Computed values

compound	symmetry	system	theory	remark	highest zone-center phonon frequency [cm-1]	experiment
Mg$_2$HfZr$_7$Zn$_2$	#107	+3% uniaxial strain along [001]	DFT (PBEsol)	without LO-TO splitting	237	-
Au4SnSiBi4	Pm	-0.75% biaxial strain in the (001) plane	DFT (r2SCAN)	without LO-TO splitting	313	-
barium disulfide	#71	+3.6% biaxial strain in the (010) plane	hybrid DFT (HSE06)	without LO-TO splitting	507	BaS2 (C2/c): highest zone-centre phonon = 474 cm⁻¹ (nanostructure, Raman)
MgYScPt$_2$	#119	-	DFT (r2SCAN)	without LO-TO splitting	345	-
WIn$_2$BiO$_8$	#65	-	DFT (PBEsol)	without LO-TO splitting	801	-
MgLu$_3$O	#47	-	hybrid DFT (HSE06)	without LO-TO splitting	344	-
Ti3AlC	Pm-3m	-	DFT (LDA)	without LO-TO splitting	729	-
ScAl$_2$N$_3$	#71	-	DFT (PBEsol)	without LO-TO splitting	667	-
B2 RhIn	-	-1.6% biaxial strain in the (110) plane	hybrid DFT (HSE06)	without LO-TO splitting	199	-
lanthanum orthotantalate	#141	-	DFT (r2SCAN)	without LO-TO splitting	901	LaTaO4 (P21/c): highest zone-centre phonon = 832 cm⁻¹ (polycrystal, 97.5% dense, infrared reflectivity fit)
Nb$_2$Mn$_3$Sn	#166	on the lattice of Nb2Mn3Ge	DFT (r2SCAN)	without LO-TO splitting	445	-
W$_5$Ag	#65	+2% biaxial strain in the (001) plane	hybrid DFT (HSE06)	without LO-TO splitting	208	-
Ti$_2$Au$_4$Ni$_2$B	#139	-	SevenNet-l3i5 (machine-learned potential)	without LO-TO splitting	651	-
beta-tellurium(VI) oxide	-	-	DFT (r2SCAN)	without LO-TO splitting	860	-
Y$_2$Cu$_3$Zn	#166	-	MACE-MPA-0 (machine-learned potential)	without LO-TO splitting	177	-
Hg$_2$Zn$_3$S$_2$Te$_3$	#160	+0.5% biaxial strain in the (10-10) plane	Stillinger-Weber (force field)	without LO-TO splitting	400	-
Sr$_2$ZnO$_2$Br$_2$	#12	-	AM05	without LO-TO splitting	675	-
magnesium metasilicate ilmenite	-	+0.75% uniaxial strain along [1-100]	DFT (r2SCAN)	without LO-TO splitting	797	unstrained MgSiO3 (R-3): highest zone-centre phonon = 802 cm⁻¹ (powder, 293 K, Raman spectroscopy)
YRhSe	#216	-	SevenNet-0 (machine-learned potential)	without LO-TO splitting	163	-
Ba$_3$Au$_2$Cd$_2$As$_4$	#164	-	DFT (r2SCAN)	without LO-TO splitting	169	-
Zn2SnSiAs4	I-42m	-	hybrid DFT (HSE06)	without LO-TO splitting	415	-
CdSnAsSb	#160	+4.5% uniaxial strain along [0001], other dimensions held	DFT (PBEsol)	without LO-TO splitting	209	-
Ga$_4$AlAs$_3$Sb$_2$	#160	-2.4% biaxial strain in the (10-10) plane	PET-OMAD-S+D3(BJ) (machine-learned potential)	without LO-TO splitting	379	-
HgZn$_3$STe$_3$	#160	-	SevenNet-l3i5 (machine-learned potential)	without LO-TO splitting	276	-